Computed values

TaNbN2 (P4/mmm), on the lattice of TaNbC2
functional: PBE
computed band gap Eg: 0.0 eV

fluorite-type GeO₂
functional: revPBE+D3(BJ)
computed band gap Eg: 0.0 eV
measured: GeO2 (rutile, P42/mnm): band gap = 4.68 eV (10 K, optical absorption)

B3 AlAs, +0.75% biaxial strain in the (110) plane
functional: HSE03
computed band gap Eg: 1.9 eV
measured: unstrained AlAs (F-43m): band gap = 2.2 eV (0 K)

α-quartz SiO₂ (P3₁21), +0.5% biaxial strain in the (0001) plane
functional: HSE06@PBE
computed band gap Eg: 7.6 eV
measured: unstrained SiO2 (α-quartz, P3121): band gap = 8.9 eV

rock-salt SrSe (Fm3̄m), at 4 GPa
functional: GW (G0W0 from PBE)
computed band gap Eg: 3.2 eV
measured: SrSe (NaCl structure, Fm-3m) at ambient pressure: band gap = 3.81 eV (2 K, indirect, X-Gamma)

BaMg₂Bi₂ (C2/m)
functional: HSE06@PBE
computed band gap Eg: 1.2 eV

rock-salt PbSe
functional: GW (G0W0 from PBE)
computed band gap Eg: 0.6 eV
measured: band gap = 0.27 eV (approximate)

ordered Cd₀.₅Zn₀.₅S (P4̄m2), -1.2% biaxial strain in the (001) plane
functional: LDA+U
computed band gap Eg: 1.4 eV

wurtzite GeC (P63mc), +1% biaxial strain in the (0001) plane
functional: PBEsol+D3(BJ)
computed band gap Eg: 2.3 eV

TaCuNiAl (P4mm)
functional: PBEsol
computed band gap Eg: 0.0 eV

AlSb (F-43m), +3% uniaxial strain along [110]
functional: PBEsol
computed band gap Eg: 0.9 eV
measured: unstrained AlSb (sphalerite, F-43m): band gap = 1.6 eV (298 K)

AlNbO₄ (C2/c)
functional: HSE06@PBE
computed band gap Eg: 4.7 eV

Al₃SbAs₂ (I4̄m2)
functional: PBE
computed band gap Eg: 1.2 eV

wurtzite BP
functional: RPBE+D3
computed band gap Eg: 1.2 eV
measured: BP (zinc blende, F-43m): band gap = 2.0 eV

cubic Mg₂Si, +1.2% uniaxial strain along [111]
functional: HSE03
computed band gap Eg: 0.4 eV
measured: unstrained Mg2Si (antifluorite, Fm-3m): band gap = 0.77 eV (0 K, indirect)

rock-salt SnSe (Fm-3m)
functional: r2SCAN+rVV10
computed band gap Eg: 0.0 eV
measured: SnSe (orthorhombic GeS type, Pnma): band gap = 0.9 eV

Al₃P₂Sb (I4̄m2), on the lattice of Ga3P2Sb
functional: HSE06@PBE
computed band gap Eg: 1.6 eV

zinc-blende InP (F4̄3m)
functional: GW (G0W0 from PBE)
computed band gap Eg: 1.2 eV
measured: band gap = 1.34 eV (298 K)

Ga2PAs (P3m1)
functional: HSE03
computed band gap Eg: 1.5 eV
measured: GaP0.5As0.5 (alloy, F-43m): band gap = 2.05 eV

ordered Ge₀.₂₅Si₀.₇₅ (P3m1), -3% biaxial strain in the (0001) plane
functional: GW (G0W0 from PBE)
computed band gap Eg: 0.7 eV

NbTaC2 (P4/nmm), on the lattice of HfTaC2
functional: PBEsol
computed band gap Eg: 0.0 eV

Si-I, at 4.5 GPa
functional: HSE06
computed band gap Eg: 1.1 eV
measured: Si (diamond structure, Fd-3m) at ambient pressure: band gap = 1.1 eV (0 K)

ordered Cd₀.₂₅Zn₀.₇₅O (P4̄3m), on the lattice of MgZn3O4
functional: HSE06@PBE
computed band gap Eg: 2.1 eV
measured: Cd0.25Zn0.75O (alloy, P63mc): band gap = 2.46 eV (film, near-band-edge luminescence)

AgAl (P2/m)
functional: SCAN
computed band gap Eg: 0.0 eV

ordered W₀.₅Mo₀.₅ (Cmmm)
functional: r²SCAN
computed band gap Eg: 0.0 eV

In₂AlN₃ (P3̄m1)
functional: GW (G0W0 from PBEsol)
computed band gap Eg: 2.0 eV

brucite (MgH₂O₂), +3.6% shear strain between [11-20] and [1-100]
functional: GW (G0W0 from PBE)
computed band gap Eg: 7.5 eV

antifluorite Ca₂Si
functional: GW (G0W0 from PBE)
computed band gap Eg: 1.1 eV
measured: Ca2Si (Pnma): band gap = 0.9 eV (298 K)

rock-salt CaS (Fm-3m), +2.4% biaxial strain in the (001) plane, other dimensions held
functional: HSE06@PBE
computed band gap Eg: 3.6 eV
measured: unstrained CaS (cubic, Fm-3m): band gap = 4.52 eV (single crystal, indirect, optical absorption)

KTcSe₄ (I4₁/a)
functional: B3LYP
remark: doubtful
computed band gap Eg: 0.9 eV

zinc-blende GaP (F4̄3m), -1% biaxial strain in the (111) plane
functional: HSE06
computed band gap Eg: 2.2 eV
measured: unstrained GaP (zincblende, F-43m): band gap = 2.25 eV (300 K)

CaCN2 (R-3m)
functional: HSE06@PBE
computed band gap Eg: 4.8 eV